First-principles data

- Sr2N (R-3m): DFT (PBE) ΔHf -0.6 eV atom⁻¹
- α-cristobalite SiO2: MS2 (remark: doubtful: it includes the strain energy of another functional's geometry) ΔHf -2.7 eV atom⁻¹ [measured: formation enthalpy -909 kJ/mol, or -3.14 eV/atom (α-cristobalite, 298 K)]
- orthorhombic Sr2Zr2Se3Te3 (#38): vdW-DF-cx (remark: doubtful: it includes the strain energy of another functional's geometry) ΔHf -1.3 eV atom⁻¹
- monoclinic In3Ag5O4 (indium silver oxide) (#12): DFT (PBEsol) ΔHf -0.3 eV atom⁻¹
- WS2 (tungsten sulfide), sheet: PET-OMat-S (machine-learned potential) ΔHf -0.7 eV atom⁻¹
- orthorhombic CsLuTi2O6 (cesium lutetium titanium oxide) (#38): DFT-LDA (remark: doubtful: it includes the strain energy of another functional's geometry) ΔHf -3.2 eV atom⁻¹
- rhombohedral Ru2CoNi2Si10 (ruthenium cobalt nickel silicide) (#160): vdW-DF-C09 ΔHf -0.4 eV atom⁻¹
- monoclinic BiSbSeTe2 (#12), C2/m ordered phase, 56% dissimilar pairs: PBE+D3 ΔHf -0.3 eV atom⁻¹
- HfSSe (P-3m1): r2SCAN+rVV10 (remark: doubtful: it includes the strain energy of another functional's geometry) ΔHf -1.7 eV atom⁻¹
- rocksalt YS: DFT (PBE) ΔHf -2.0 eV atom⁻¹
- tetragonal NbCo2Al intermetallic (#123): PW91 ΔHf -0.3 eV atom⁻¹
- cubic Al3NiN (aluminum nickel nitride) (#221): RPBE ΔHf -0.1 eV atom⁻¹
- trigonal NbTa2C3 (niobium tantalum carbide) (#164): MACE-MPA-0 (machine-learned potential) ΔHf -0.6 eV atom⁻¹
- rhombohedral In4GaAs5 (indium gallium arsenide) (#160): DFT (PBE) ΔHf -0.2 eV atom⁻¹
- tetragonal SiS2 (#122): optB88-vdW ΔHf -0.8 eV atom⁻¹ [measured: SiS2 (Ibam): formation enthalpy -250 kJ/mol (298 K, thermochemical tables)]
- NaLaZr2O6 (I-42m): SevenNet-l3i5+D3(BJ) (machine-learned potential) ΔHf -3.2 eV atom⁻¹